First-principles data

Task: estimate the MACE-MPA-0 (machine-learned potential) result for trigonal IrAgCu₂Al₄ (P3m1) (uniaxial strain ∥ [0001]: -1.6%).
Answer: strain energy per atom 2.414 meV per atom and stress along the uniaxial loading direction (positive for tension) -3.268 GPa

Task: estimate the SCAN+rVV10 result for tetragonal Cr₅Ir (P4/mmm) (external pressure of 4 GPa) (remark: doubtful).
Answer: total magnetic moment per atom 0.5 μ_B/atom

Task: estimate the LDA result for orthorhombic PF₃ (Ama2) (external pressure of 2 GPa) (remark: doubtful).
Answer: electron effective mass m* 2.06 m0

Task: estimate the PBE0 result for triclinic Au₂CuAsO₄ (P1).
Answer: calculated VBM–CBM gap 1.7 eV

Q: What does HSE give for monoclinic MgSb₂O₆ (C2/m)?
A: The calculated minimum direct band gap is 3.070 eV and the median optical excitation energy is 10.81 eV.
Experimentally, MgSb2O6 (P42/mnm) has an optical gap of 4.05 eV (the middle of three measurements from 3.86 to 4.3 eV, at an unstated temperature).

Q: What does r²SCAN give for rhombohedral ordered Sc₀.₅Al₀.₅N (R3̄m)?
A: The mean atomic volume is 10 A^3/atom.

Task: estimate the HSE result for cubic Rb₂NaNF₆ (Fm3̄m).
Answer: calculated minimum direct band gap 4.342 eV and directionally averaged hole effective mass (harmonic mean) 6.296 m0

Task: estimate the vdW-DF result for L12 NbRu₃ (Pm3̄m) (uniaxial strain ∥ [110]: +2.4%).
Answer: average DOS within approximately ±0.2 eV of the Fermi level 1.169 states/eV per atom and average Fermi velocity 4.605 10⁵ m/s

Task: estimate the GGA-PBEsol result for trigonal ordered Mg₀.₅Zn₀.₅SiO₃ (P3m1).
Answer: heat of formation -2.1 eV atom⁻¹

Q: What does HSE06+D3(BJ) give for Bi3S4 (R-3m) (-0.8% biaxial strain in the (0001) plane)?
A: The calculated VBM–CBM gap is 0.0 eV.

Task: estimate the BEEF-vdW result for trigonal Cd₄TaNbO₉ (P3c1) (remark: doubtful: it includes the strain energy of another functional's geometry).
Answer: heat of formation -1.9 eV atom⁻¹

Q: What does SCAN+rVV10 give for hexagonal Cd₃PtGa₃Ge₂ (P6̄2m)?
A: The mean atomic volume is 19 A^3/atom.

Task: estimate the SevenNet-0 (machine-learned potential) result for hexagonal La₂AuCdSi₂ (P6̄m2).
Answer: lowest ω_opt(Γ) (< 0 if imaginary) 55.68 cm⁻¹

Task: estimate the r²SCAN result for Ba2CaRuSe6 (I4/m) (+2.4% biaxial strain in the (001) plane, other dimensions held).
Answer: average distance from each atom to its closest neighbor 2.763 Å, shortest center-to-vertex distance in the Ca coordination polyhedron 2.913 Å and distance from Ca to its farthest first-shell neighbor 2.913 Å

Task: estimate the rVV10 result for C4H4GaI3N2 (P-1) (-3.6% biaxial strain in the (010) plane) (remark: doubtful).
Answer: electron effective mass m* 2.59 m0

Task: estimate the DSH+SOC result for iodide of Millon's base (Hg₂NI) (lattice parameters set to Hg₂NBr values).
Answer: calculated minimum direct band gap 2.322 eV

Q: What does GGA-PBEsol give for CO₂ phase I (external pressure of 4 GPa)?
A: The electron effective mass m* is 0.79 m0.

Q: What does PET-OMat-S (machine-learned potential) give for triclinic FeVSb₂O₈F₂ (P1̄)?
A: The lowest ω_opt(Γ) (< 0 if imaginary) is 69.98 cm⁻¹.

Q: What does r²SCAN give for hexagonal Li₆AsBi (P6̄m2) (remark: without LO-TO splitting)?
A: The ω_max(Γ) is 458 cm⁻¹.

Task: estimate the r²SCAN result for tetragonal ordered CsCaAs₀.₅Sb₀.₅ (P4mm).
Answer: calculated minimum direct band gap 2.082 eV

Task: estimate the r²SCAN result for rhombohedral ordered Mg₀.₂Hg₀.₄Zn₀.₄Te (R3m).
Answer: mean atomic volume 32 A^3/atom

Q: What does r²SCAN give for Nb2Si5C4Ge3 (R3m) (at 1 GPa)?
A: The mass density is 4.833 g/cm³, the average distance from each atom to its closest neighbor is 2.074 Å and the mean radius of the first coordination shell around the niobium site is 2.094 Å.

Q: What does LDA give for r-BN (R3m)?
A: The directionally averaged hole effective mass (harmonic mean) is 0.893 m0.

Q: What does LDA give for cubic TiCoCuNi (F4̄3m) (lattice parameters set to TiCoCuAl values)?
A: The total magnetic moment per atom is 0.0 μ_B/atom.